DFT results

Crystal  Symmetry  Case  Method  Remark  Calculated band gap [eV]  measured
chromium ditelluride  P6$_3$/mmc  -  PBEsol+DMFT  not the ground state  0.2  -
lanthanum lutetium oxide  Pmn2$_1$  -  B1WC  -  3.8  LaLuO3 (Pnma): optical gap = 5.6 eV (at an unstated temperature, on a single crystal)
h-MgO  P63/mmc  +1.5% biaxial strain in the (11-20) plane, other dimensions held  DFT-HSE06  -  4.9  unstrained MgO (rock-salt, Fm-3m): band gap = 7.8 eV (approximate)
Ag$_2$Mg$_2$Ba  I4/mmm  -  HSE12s  -  0.0  -
VRb$_2$AgO$_4$  I$\bar{4}$2m  under 2.5 GPa  DD-RSH-CAM  -  5.9  -
Li2SiSe3  Imm2  -  B3LYP  -  2.2  -
Zn$_3$BeTe$_4$  P$\bar{4}$m2  -  r²SCAN+D3(BJ)-ATM  -  2.2  -
PtSn$_2$S$_3$Se$_3$  Cm  -  DD-r²SCANH  -  1.7  -
InScY$_2$N$_4$  P4/mmm  (001)-plane biaxial strain: -1.5%  DFT-HSE06  -  0.9  -
VCu  P4/nmm  at 16 GPa  DFT-HSE06  -  0.0  -
titanium disulfide  Pca2$_1$  -  HISS+SOC  -  1.4  TiS2 (C6, P-3m1): optical gap = 0.7 eV (298 K, Ti1+xS2, x near 0)
Zn$_2$In$_2$MgSr  P$\bar{3}$m1  -  DFT-HSE06  -  0.0  -
Cs2Ag2SeTe  P-6m2  -  DFT-HSE06  -  0.8  -
LaCa$_2$Ba  P4/mmm  -  DFT (LDA)  -  0.0  -
CuLi$_5$O$_4$  C2/m  (100)-plane biaxial strain: -0.5%  DFT-HSE06  -  2.8  -
HgCdMgSeTe$_2$  P1  -  GW (G₀W₀@HSE06)  -  1.6  -
VRh  Pmma  on the lattice of CrRh  DFT-PBEsol  -  0.0  -
cinnabar-type mercury selenide  -  (11$\bar{2}$0)-plane biaxial strain: +3%, cell clamped out of plane  r²SCAN+D3(BJ)-ATM  -  1.4  unstrained HgSe (F-43m): band gap = 0.0 eV (zero-gap material)
Mg$_3$CdS$_3$Se  R3m  -  DFT-HSE06  -  3.2  -
PbSi4C5  I-4  -  DFT-HSE06  -  2.8  -
Zn$_4$AuAg$_5$  C2  -  DFT-r2SCAN  -  0.0  -
Au$_2$SrAs$_2$  I4/mmm  -  HSE12s  -  0.0  -
NiRu$_3$Mo$_2$  P3m1  +0.75% shear deformation between [11$\bar{2}$0] and [1$\bar{1}$00]  DFT (LDA)  -  0.0  -
NaCsH$_2$  R3m  -  DFT-HSE06  -  3.6  -